HfBaAs₂ (P6₃/mmc, #194)
functional: SevenNet-l3i5 (machine-learned potential)
c44: 37.56 GPa
VRH Poisson's ratio: 0.310
polycrystalline longitudinal elastic wave velocity v_l: 3.917 km/s
transverse sound velocity v_t of the polycrystalline aggregate: 2.054 km/s
elastic Debye temperature θ_D: 227.9 K

VAu3 (Pm-3m), spins parallel
functional: LDA
net magnetization: 0.82 μB/atom

C16H8F2N2O2 (P21/c)
functional: rVV10
a-axis lattice constant: 8.071 Å
b-axis lattice constant: 6.113 Å
lattice parameter c: 12.14 Å
ρ: 1.692 g/cm3
average nearest-neighbor distance: 1.200 Å
conventional unit-cell parameter β: 102.2 °
lab value: a = 8.273, b = 6.06, c = 12.25 Å (single crystal, 100 K, single-crystal X-ray diffraction, on the paper's own axes)

AuBa₂O₂F (R-3m, #166)
functional: HSE06
mean atomic volume: 22.7 Å³ per atom